Simulation summary

Calculations on trigonal GaAlBN3 (space group P3m1) (external pressure of 12 GPa) with HSE06@PBE yield a calculated direct band gap of 4.926 eV.

With HSE06@PBE, we obtain for orthorhombic Cd2OFCl (space group Cmme) (using the Pb2OFCl cell parameters) a calculated direct band gap of 2.346 eV.

Calculations on orthorhombic In3AlN3Sb (space group Pmm2) (under +1.2% shear between [100] and [001]) with DFT (PBEsol) yield an average nearest-neighbour interatomic distance of 2.137 angstrom, a distance from aluminum to the closest atom in its first coordination shell of 1.935 angstrom and a longest Al bond length in the first coordination shell of 1.935 angstrom.

With LAK, we obtain for TaZr5C4Si2 (space group P-3m1) (remark: doubtful: it includes the strain energy of another functional's geometry) a formation enthalpy of -0.8 eV/atom.

Calculations on rhombohedral TaV2MoSe6 (space group R3) ((0001) in-plane biaxial strain of +2.25%) with DFT (PBE) (remark: doubtful: the average over energy may be far from the value at the Fermi level itself, and can even change the other way) yield a spin polarization near the Fermi level of 19.33 %.

With HSE06@PBE, we obtain for β-gallium nitride (external pressure of 4 GPa) a calculated direct band gap of 3.184 eV. Experiment gives GaN (zincblende, F-43m) at ambient pressure a band gap of 3.28 eV.

Calculations on zinc-blende Si0.5Ge0.5 (space group F-43m) ((110) in-plane biaxial strain of +1.2%) with GW (G0W0 from PBEsol) yield a calculated direct band gap of 2.212 eV.

Calculations on M'-yttrium tantalate ((100) in-plane biaxial strain of +1.5%) with DFT-LDA yield a calculated band gap of 3.9 eV. Experimentally, YTaO4 (P2/c) has an optical gap of 5.1 eV (at an unstated temperature, from absorption and luminescence, on a powder).

Calculations on rhombohedral TiTaC2 (space group R-3m) ((0001) in-plane biaxial strain of -0.5%) with SevenNet-0 (machine-learned potential) yield a strain energy E_s of 0.731 meV per atom and a mean biaxial stress (tension positive) of -2.173 GPa.

With rVV10, we obtain for rock-salt germanium selenide (space group Fm-3m) a G_VRH of 41.93 GPa, a Young's modulus (Voigt–Reuss–Hill average) of 100.9 GPa, an energy per atom referenced to the Pnma structure of 7.63 meV per atom, a Poisson's ratio (Voigt–Reuss–Hill average) of 0.203, a speed of sound (longitudinal, polycrystalline) of 4.595 km/s and a polycrystalline transverse sound velocity of 2.804 km/s.

Calculations on monoclinic ordered In0.125Ga0.125Al0.75N (space group Pm) with HSE06@PBE yield a calculated band gap of 3.8 eV.

With DFT (PBEsol), we obtain for monoclinic Ni4In3Si3 (space group Pm) a mean atomic volume of 15 Å3/atom.

With DFT (PBE), we obtain for hexagonal MnNiP (space group P-62m) ((0001) in-plane biaxial strain of -3.6%) a DOS within ~0.2 eV of E_F of 0.727 states/eV per atom, a spin polarization near the Fermi level of -12.56 % and a highest spin moment of any atom of 1.835 μ_B.

Calculations on trigonal LaLuO2S (space group P3m1) with DFT (PBE) (remark: without LO-TO splitting) yield a top zone-centre optical mode of 673 cm^-1.

With DFT (PBEsol), we obtain for Cs2NaYCl6 (space group Fm-3m) a mean atomic volume of 30 Å3/atom. When it is measured, the volume is 30.97 Å³/atom (diffraction).

With DFT (PBEsol), we obtain for monoclinic ordered Ge0.75Si0.25O2 (space group P2/m) a softest optical mode frequency at q = 0 (negative if unstable) of 164.6 cm^-1, a mean high-frequency relative permittivity of 4.125 and a mean long-wavelength refractive index of 2.031.